GFN1-xTB (tight binding) predicts that ZrTi₃O₈ (Cm, no. 8) (+1.6% (100) biaxial strain) has a calculated bandgap energy of 2.0 eV.
r2SCAN meta-GGA gives Co₂TiAl₄ (Cm, no. 8) (uniaxial [001] strain of -2.25%, laterally clamped) a near-Fermi-level density of states (DOS, window half-width ≈ 0.2 eV) of 0.527 states/eV per atom, an elastic strain energy of 5.674 meV atom⁻¹ and a uniaxial tensile stress (negative in compression) of -6.061 GPa.
PET-MAD-S 1.6 (machine-learned potential) predicts that Sc₂TaVO₈ (I4̄, no. 82) (remark: without LO-TO splitting) has a highest Γ-point phonon frequency of 796 cm-1.
DFT (PBE) gives VRuSi (F4̄3m, no. 216) (cell parameters taken from VNiSi) a near-Fermi-level density of states (DOS, window half-width ≈ 0.2 eV) of 1.333 states/eV per atom and an average v_F of 2.573 10⁵ m/s.
PBE+U gives MgTi₂CrO₆ (P1, no. 1) a cell length a of 5.090 angstrom, a cell length b of 5.137 angstrom and a c-axis length of 5.503 angstrom.
SevenNet-l3i5 (machine-learned potential) gives NbWC (P3m1) a C44 of 88.40 GPa, a ν_VRH of 0.347, a longitudinal sound speed in the polycrystalline material of 5.128 km/s, a polycrystalline transverse sound velocity of 2.484 km/s and a Debye temperature Θ_D from the average sound velocity of 347.7 K.
PET-OMat-S (machine-learned potential) gives ScN (Fm-3m) (on the lattice of TbN) a K_0 of 58 GPa.
HSE06@PBE gives Na2O (Fm-3m) (+1.5% shear strain between [001] and [110]) (remark: doubtful: the k-points may have missed a band edge, or a crossing of bands) a calculated bandgap energy of 3.5 eV.
DFT (PBEsol) predicts that Ni₆GaAl (P4/mmm, no. 123) (under an applied pressure of 1.5 GPa) has a V/N of 11 Å³/atom.
PET-MAD-S 1.6 (machine-learned potential) gives BeNi (Pm3̄m, no. 221) a V/N of 9 Å³/atom.
DFT (PBE) predicts that NiCuAl₄ (P4/mmm, no. 123) (cell parameters taken from AgCuAl₄) has a near-Fermi-level density of states (DOS, window half-width ≈ 0.2 eV) of 0.386 states/eV per atom.
DFT (PBEsol) predicts that PtPdSi (F-43m) (+3% biaxial strain in the (001) plane, other dimensions held) has a mean NN distance of 2.502 angstrom, a min. Pd–1NN distance of 2.502 angstrom and a first-shell Pd bond distance (max.) of 2.502 angstrom.
r2SCAN meta-GGA predicts that FeSn₂ (Fmmm, no. 69) has a near-Fermi-level density of states (DOS, window half-width ≈ 0.4 eV) of 0.391 states/eV per atom and a largest atomic spin magnetic moment of 2.450 μ_B. In the lab, FeSn2 (C16 (CuAl2 type), I4/mcm) shows an ordered moment of 1.64 μB (for Fe, 5 K).
MACE-MPA-0 (machine-learned potential) predicts that white tin (Sn) has a V/N of 28 Å³/atom. When it is measured, the volume is 27.06 Å³/atom (298 K, diffraction).
Tersoff (force field) gives GeSi₂ (P3m1, no. 156) (-2% uniaxial deformation along [0001]) (remark: without LO-TO splitting) a highest Γ-point phonon frequency of 523 cm-1.
HSE06@PBE gives LaNbO₄ (I4₁/a, no. 88) (+2% (001) biaxial strain) a calculated bandgap energy of 6.1 eV. Experimentally, unstrained LaNbO4 (monoclinic fergusonite, C2/c) has a band gap of 4.35 eV (powder, UV-vis diffuse reflectance).